First-principles data

crystal	symmetry	system	method	remark	result	measured
Ni2Pt7	-	film, in (11-20) orientation,, around 7 Å thick, {211} surface in the parent cubic setting	r²SCAN	doubtful	work function 5.4 eV	-
MoTi2	No. 139	-	HSE06	-	density of states within about 0.2 eV of the Fermi level 1.103 states/eV per atom; mean Fermi velocity 3.548 10⁵ m/s	-
VRh3Ga2	P4/mmm	-	HSE06	-	density of states within about 0.2 eV of the Fermi level 0.326 states/eV per atom	-
Ag2S6TeV3	No. 189	copper replacing silver, 1 of 6 replaced	r²SCAN	-	substitution energy 0.5 eV	-
(001) Ba5Sb4 surface	No. 64	film 9.0 angstroms in thickness	PBEsol	-	surface energy 0.4 J/m²	-
Ge5Si	R32	Sn substituting for Si, 1 in 8	PET-MAD-S 1.6 (machine-learned potential)	-	substitution energy 0.3 eV	-
delafossite CoO2Pd	-	-	LDA+U	-	density of states within about 0.4 eV of the Fermi level 0.211 states/eV per atom	-
CaO5V2	No. 59	selenium replacing vanadium, 1 of 8 replaced	HSE06	doubtful: it includes the strain energy of another functional's geometry	substitution energy 7.4 eV	-
Ag2CdSiTe4	No. 121	-	HSE06	-	volume 32 Å³ per atom	-
In2PtY6	No. 189	tantalum replacing yttrium (14-fold site), 1 of 18 replaced	r²SCAN	-	density of states within about 0.4 eV of the Fermi level 1.129 states/eV per atom	-
FeCo2Pt3	Cm	-	r²SCAN	-	density of states within about 0.4 eV of the Fermi level 0.791 states/eV per atom; spin polarisation near the Fermi level -56.07 %; largest spin moment on one atom 3.127 μB	-
IrNbSr	No. 129	-	r²SCAN	-	lattice constant a 4.560 Å; lattice constant c 7.347 Å; density 8.102 g/cm³; mean distance to the nearest neighbour 2.869 Å; shortest distance between two atoms 2.573 Å	-
AlCl3	R-3	-	r²SCAN+D3(BJ)	-	lattice constant a 5.923 Å; lattice constant c 17.49 Å	-
(001) F6Pb2Sr surface	No. 71	film 18.6 angstroms in thickness	LDA	doubtful: it includes the strain energy of another functional's geometry	surface energy 0.4 J/m²	-
ordered Hg0.5Zn0.5S	No. 26	-	HSE06	-	calculated widest gap near the Fermi level 1.628 eV; calculated gap between filled and empty levels 1.628 eV	-
InSbTe2	No. 123	silicon replacing antimony, 1 of 8 replaced	r²SCAN+SOC	doubtful: it includes the strain energy of another functional's geometry	substitution energy 0.9 eV	-
In7GaAs8	Cmm2	neutral In-on-As antisite (site 1 of 4), 32-atom cell	r²SCAN	-	calculated gap between filled and empty levels 0.000 eV	-
MgGeN2	I-42d	(110) surface, 5.0 Å film	PBEsol	-	ionization energy 5.1 eV	-
triclinic BiO4Ta	-	magnesium replacing bismuth (site 1 of 2), 1 of 4 replaced	PBEsol	-	calculated widest gap near the Fermi level 2.658 eV; calculated gap between filled and empty levels 0.000 eV	undoped BiO4Ta (P-1): band gap 2.77 eV (powder, UV-visible diffuse reflectance)
I	C2	Se substituting for I (site 3 of 4), 1 in 24	r²SCAN+D3(BJ)	-	net spin moment of the cell 1 μB; largest spin moment on one atom 0.421 μB	-
Ti4MoWSe2Te10	Cm	-	optB88-vdW	doubtful: it includes the strain energy of another functional's geometry	energy of mixing from Ti2MoSeTe5 and Ti2WSeTe5 in the Cm structure -0.289 meV/atom	-
ordered In0.125Ga0.875P0.125Sb0.875	No. 8	-	HSE06	-	calculated widest gap near the Fermi level 0.726 eV; calculated gap between filled and empty levels 0.726 eV	-
GaInSe3	No. 11	two-dimensional structure, 3-layer-thick film	GAM	doubtful	ionization energy 5.5 eV	-
FeK2O4Tl	No. 82	-	MACE-MPA-0+D3(BJ) (machine-learned potential)	not the ground state	elastic constant C11 93.80 GPa; elastic constant C12 32.63 GPa; elastic constant C13 35.84 GPa; elastic constant C33 35.41 GPa; elastic constant C44 19.95 GPa	-